Calculated properties

When undoped BaSi2 (Pnma) is measured, the band gap is 1.24 eV (diffuse reflectance). When a Zr_Ba center in cubic BaSi₂ in #212 (1 in 8) is calculated with HSE (remark: doubtful), the theoretical widest gap near the Fermi level is 0.215 eV and the theoretical gap between filled and empty levels is 0.215 eV.
We ran Hartree-Fock on hexagonal BaAgSb in #194 and found that its theoretical widest gap near the Fermi level is 5.053 eV and its theoretical gap between filled and empty levels is 5.053 eV.
In the lab, undoped V2O5 (Pmmn) shows an optical gap of 2.31 eV (powder, diffuse reflectance). We ran HSE on a Lu_V center (5-fold site) in triclinic V₂O₅ in #2 (1 in 8) (remark: doubtful) and found that its theoretical widest gap near the Fermi level is 1.606 eV.
We ran HSE on a V_O⁰ center (next to 1 Ni and 2 Pt) in rhombohedral CaNiPt₃O₈ in #166 (26-atom cell) and found that its theoretical widest gap near the Fermi level is 2.007 eV, its theoretical gap between filled and empty levels is 2.007 eV, its net spin moment of the cell is 4 μB and its largest spin moment on one atom is 1.763 μB.
We ran HSE on triclinic Pb₆SSe₂Te₃ in #1 and found that its theoretical widest gap near the Fermi level is 0.806 eV and its theoretical gap between filled and empty levels is 0.806 eV.
We ran HSE on an Oᵢ⁰ center in trigonal SrSn₂Te₃ in #164 (24-atom cell) and found that its theoretical widest gap near the Fermi level is 0.906 eV and its theoretical gap between filled and empty levels is 0.906 eV.
We ran PBE0 on Hg substituting for Zn (site 2 of 2) in Cd2Zn3S5 in C2 (1 in 9) and found that its theoretical widest gap near the Fermi level is 3.148 eV and its theoretical gap between filled and empty levels is 3.148 eV.
As measured, undoped CuCNS (P63mc) has a band gap of 3.6 eV. We ran M06-2X on a Li_Cu center in hexagonal CuCNS in #186 (1 in 8) and found that its theoretical widest gap near the Fermi level is 6.134 eV and its theoretical gap between filled and empty levels is 6.134 eV.
As measured, GeS (Pnma) has a band gap of 1.65 eV. When orthorhombic GeS is calculated with r²SCAN, the theoretical widest gap near the Fermi level is 1.288 eV and the theoretical gap between filled and empty levels is 1.288 eV.
Measurements on SrTiO3 (perovskite, I4/mcm) find a band gap of 3.25 eV (single crystal, 8 K, time-gated photoluminescence). We ran r²SCAN on a H_Ti center in tetragonal SrTiO₃ in #140 (1 in 8) (remark: doubtful: the moment doesn't fit the electron count, so bands are partly filled on this k-mesh) and found that its theoretical widest gap near the Fermi level is 2.266 eV and its theoretical gap between filled and empty levels is 0.000 eV.
When a S_O center in delafossite CuInO₂ in #166 (3.12% S) is calculated with GGA-PBEsol, the theoretical widest gap near the Fermi level is 0.372 eV and the theoretical gap between filled and empty levels is 0.372 eV.
Experimentally, undoped InN (zincblende, F-43m) has a band gap of 0.61 eV (direct). When Er substituting for In in InN in F-43m (1 in 16) is calculated with B3LYP, the theoretical widest gap near the Fermi level is 1.204 eV, the theoretical gap between filled and empty levels is 1.204 eV, the net spin moment of the cell is 3 μB and the largest spin moment on one atom is 2.970 μB.
We ran HSE on tetragonal YCu₂BiO₂Se₂ in #99 and found that its theoretical widest gap near the Fermi level is 1.414 eV and its theoretical gap between filled and empty levels is 1.414 eV.
Experiment gives undoped GeS2 (phase not stated) a band gap of 3.4 eV. We ran r²SCAN on C substituting for S in GeS2 in P42/nmc (1 in 16) and found that its theoretical widest gap near the Fermi level is 0.844 eV and its theoretical gap between filled and empty levels is 0.844 eV.
When a neutral V interstitial in TlGeVCl6 in P312 (27-atom cell) is calculated with HSE, the theoretical widest gap near the Fermi level is 2.270 eV, the theoretical gap between filled and empty levels is 0.252 eV, the net spin moment of the cell is 11 μB and the largest spin moment on one atom is 2.567 μB.
In experiments on undoped GeO2 (rutile, P42/mnm), the band gap is 4.68 eV (10 K, optical absorption). We ran HSE on a Pd_Ge center in argutite (GeO₂) (1 in 16) and found that its theoretical widest gap near the Fermi level is 3.478 eV and its theoretical gap between filled and empty levels is 3.478 eV.